Simulation summary

| formula | symmetry | system | functional | result | experiment |
|---|---|---|---|---|---|
| Cu2PtNi | No. 47 | with the lattice vectors of Ru2PtNi | PBEsol | average Fermi velocity 2.464 10⁵ m/s; largest single-site spin moment (m_max) 0.079 Bohr magnetons; DOS spin polarization near E_F -25.53 % | - |
| Cd3Hg3Se2Te4 | No. 21 | - | SG4 | transverse sound velocity v_t of the polycrystalline aggregate 1.398 km s⁻¹; θ_D from elastic constants 147.0 K | - |
| LaSc2N | R-3m | on the lattice of YSc2N | r2SCAN | computed energy gap 0.00 eV | - |
| MnIrCo4 | F-43m | - | PBEsol | formation enthalpy 0.11 eV per atom | - |
| NbW | Pm-3m | - | AM05 | V/N 16.4 Å³ per atom | - |
| NdCuSi | P63/mmc | - | PBEsol | average DOS within approximately ±0.2 eV of the Fermi level 3.114 states/eV per atom; DOS spin polarization near E_F 88.24 %; largest single-site spin moment (m_max) 2.987 Bohr magnetons | - |
| MnRuCoAl | No. 216 | - | mBEEF | formation enthalpy -0.43 eV per atom | - |
| Sc2TiB6 | No. 191 | - | PBEsol | V/N 9.3 Å³ per atom | - |
| K3Sr3P2Sb | No. 189 | - | PBEsol | Hill shear modulus 7.66 GPa; Young's modulus (Voigt–Reuss–Hill average) 21.12 GPa; stiffness matrix element C11 37.91 GPa; stiffness matrix element C12 33.46 GPa; stiffness matrix element C13 15.72 GPa | - |
| CuPS3 | No. 136 | at 6 gigapascals | DD-RSH-CAM | computed direct gap E_g,dir 2.601 eV | CuPS3 (P42/mnm) at ambient pressure: band gap 2.2 eV (298 K, UV-vis diffuse reflectance) |
| AlSb | No. 216 | (110) biaxial strain, ε = +1.5% | HSE06 | computed direct gap E_g,dir 1.923 eV | unstrained AlSb (zincblende, F-43m): smallest direct gap 2.22 eV (298 K, electroreflectance) |
| Ni2Au | No. 139 | - | rSCAN | computed energy gap 0.00 eV | - |
| SrAuZnSi2 | No. 119 | - | r2SCAN | ρλ along the c-axis 21.26 10⁻¹⁶ Ω m² | - |
| VP | No. 109 | with the lattice vectors of WP | PBEsol+DMFT | largest long-lived d-shell local moment in the paramagnetic state 0.154 Bohr magnetons; maximum instantaneous local moment of a d shell 1.879 Bohr magnetons; QP mass enhancement 1.259 | - |
| MgCd3Te3S | Cm | - | HSE06 | computed energy gap 1.88 eV | - |
| SrAlGaS4 | I222 | - | HSE06 | D_calc 3.117 g cm⁻³; mean NN distance 2.393 Å; lattice constant a 5.935 Å; cell length b 7.457 Å; cell parameter along the c axis 7.524 Å; mean separation ⟨d⟩ between aluminum and its 4 closest neighbors 2.260 Å | - |